formula  symmetry  system  functional  remark  result  experimental value
sillimanite (Al2O5Si)  Pnma, No. 62  -  r2SCAN meta-GGA  -  lattice parameter along the a axis 7.670 Å; unit-cell parameter b 5.768 Å; c-axis lattice parameter 7.497 Å  a = 7.49 Å (sillimanite, approximate, on the paper's own axes)
(110)-oriented HZO surface  I41/a, No. 88  5.4 Å slab  DFT (PBE)  -  conduction band minimum below the vacuum level 2.38 eV  -
CsRbCl2  P4/mmm  (110) surface, 13.5 Å film  DFT (PBEsol)  -  conduction band minimum below the vacuum level 1.17 eV  -
(110)-oriented C2TaZr surface  P4/mmm, No. 123  4.6 Å slab  DFT (PBE)  -  work function Φ 3.08 eV  -
(010)-oriented AlN2Sc surface  Cm, No. 8  15.2 Å slab  DFT (PBEsol)  -  conduction band minimum below the vacuum level 1.60 eV  -
TiBi2AlO6  R-3  (11-20) surface, 8.3 Å film  DFT (PBE)  doubtful: it includes the strain energy of another functional's geometry  surface energy per unit area 0.66 J m-2  -
AsClGa2  Pmn21, No. 31  -  DFT-LDA  doubtful: it includes the strain energy of another functional's geometry  ΔEf -0.51 eV/atom  -
O8Si2TiZr  P1, No. 1  -  PET-OMat-S (machine-learned potential)  doubtful: the cell and its end members may not have kept one structure  alloy formation enthalpy from the C2 parent compounds TiSiO4 and ZrSiO4 7.756 meV per atom  -
(11-20)-oriented Pb4Se5Sn surface  R-3m, No. 166  8.7 Å slab  DFT (PBE)  -  average nearest-neighbor distance ⟨dNN⟩ 2.861 Å; vertical distance between the film's topmost and bottommost nuclei 6.525 Å; shortest nearest-neighbor distance 2.783 Å  -
LiPt7  Fm-3m, No. 225  Ni-on-Pt substitution (next to 2 Li and 10 Pt), site fraction 1/28  vdW-DF-C09  -  electronic density of states near the Fermi level (within about 0.4 eV) 0.994 states/eV per atom  -
(010)-oriented BiGa2In2P3 surface  Cm, No. 8  4.1 Å slab  DFT-LDA  doubtful: it includes the strain energy of another functional's geometry  surface energy per unit area 0.52 J m-2  -
GaAlPSb  R3m  -  PET-OMat-S (machine-learned potential)  -  elastic stiffness coefficient c44 28.65 GPa; Poisson's ratio νH in the Hill approximation 0.267; calculated Vickers hardness (empirical relation) 4.679 GPa  -
(101)-oriented Ba2Mg surface  I4/mcm, No. 140  5.6 Å slab  MACE-MPA-0 (machine-learned potential)  -  surface energy per unit area 0.27 J m-2  -
CdZn5S6  P3m1  -  DFT (PBEsol)  -  lattice parameter along the a axis 3.830 Å; c-axis lattice parameter 18.94 Å  -
AlCuRu  Fmmm, No. 69  -  DFT (PBEsol)  -  lattice parameter along the a axis 4.635 Å; unit-cell parameter b 7.646 Å; c-axis lattice parameter 8.954 Å  -
BiSb3Se6  R3m, No. 160  -  revPBE+D3(BJ)  doubtful: it includes the strain energy of another functional's geometry  ΔEf -0.31 eV/atom  -
barium titanate  Pm-3m, No. 221  vanadium-on-Ti substitution, doped with 14.3% vanadium  DFT-LDA  doubtful: the moment doesn't fit the electron count, so bands are partly filled on this k-mesh  net spin magnetisation per cell 0.739 Bohr magnetons; maximum local spin moment 0.406 Bohr magnetons  -
Co2FeNi2  C2/m, No. 12  -  DFT (PBEsol)  -  lattice parameter along the a axis 8.137 Å; unit-cell parameter b 2.460 Å; c-axis lattice parameter 6.053 Å; D_calc 9.153 g cm⁻³; average nearest-neighbor distance ⟨dNN⟩ 2.449 Å; β angle of the conventional unit cell 119.3 °  -
rock salt indium phosphide  -  -  DFT (PBEsol)  -  lattice parameter along the a axis 5.458 Å; D_calc 5.955 g cm⁻³; average nearest-neighbor distance ⟨dNN⟩ 2.729 Å; shortest nearest-neighbor distance 2.729 Å  InP (cubic, F-43m): density 4.81 g/cm³ (300 K)
H-phase AlNTi2  -  -  DFT (PBEsol)  -  electronic density of states near the Fermi level (within about 0.4 eV) 0.444 states/eV per atom  -
CdSSeZn  R3m, No. 160  neutral Cd vacancy, 28-atom simulation cell  AM05  -  calculated max. energy gap near EF 1.364 eV; calculated ε(lowest unoccupied) − ε(highest occupied) 0.000 eV  Cd0.5Zn0.5S0.5Se0.5 (wurtzite, P63mc): band gap 2.45 eV (film, 300 K, optical transmission)
ZnSiO3  C2/m  -  WC  doubtful  directionally averaged hole effective mass (harmonic mean) 1.971 m₀  -
(001)-oriented rock salt magnesium sulfide surface  -  7.8 Å slab  DFT-LDA  doubtful: it includes the strain energy of another functional's geometry  surface energy per unit area 0.70 J m-2  -
MgSb2Y2  P4/mbm, No. 127  -  PW91  -  calculated energy band gap 0.00 eV  -